{"compound": "AgZnInTe3", "space_group": "C2221", "method": "r²SCAN", "G [GPa]": 17, "Young's modulus E [GPa]": 45}
{"compound": "AuCd-type NbPt", "method": "r²SCAN", "G [GPa]": 106, "Young's modulus E [GPa]": 277}
{"compound": "LiYNi2Ge2", "space_group": "Pmc21", "method": "r²SCAN", "G [GPa]": 47, "Young's modulus E [GPa]": 122}
{"compound": "PbY4N3", "space_group": "P63/mmc", "method": "r²SCAN", "G [GPa]": 81, "Young's modulus E [GPa]": 198}
{"compound": "MoAlB MAB phase", "method": "r²SCAN", "G [GPa]": 154, "Young's modulus E [GPa]": 377, "experimental value": "shear modulus = 151.2 GPa (layered orthorhombic MoAlB, ceramic, 300 K, resonant ultrasound spectroscopy), Young's modulus = 372.9 GPa (layered orthorhombic MoAlB, ceramic, 300 K, resonant ultrasound spectroscopy)"}
{"compound": "Sc5S6", "space_group": "C2/m", "method": "r²SCAN+rVV10", "G [GPa]": 62, "Young's modulus E [GPa]": 151}
{"compound": "YSb3O9", "space_group": "P21/m", "method": "r²SCAN", "G [GPa]": 91, "Young's modulus E [GPa]": 229}
{"compound": "FeCuAl", "space_group": "P4/nmm", "method": "r²SCAN+rVV10", "G [GPa]": 57, "Young's modulus E [GPa]": 152}
{"compound": "La4AgTe3", "space_group": "P2/c", "method": "r²SCAN", "G [GPa]": 22, "Young's modulus E [GPa]": 58}
{"compound": "Sr2ZnAsN", "space_group": "P21/m", "method": "r²SCAN+rVV10", "G [GPa]": 37, "Young's modulus E [GPa]": 91}
{"compound": "La2GeS", "space_group": "R-3m", "method": "r²SCAN+rVV10", "G [GPa]": 37, "Young's modulus E [GPa]": 94}
{"compound": "manganese(II) titanate", "space_group": "R3c", "method": "r²SCAN+U", "G [GPa]": 76, "Young's modulus E [GPa]": 198}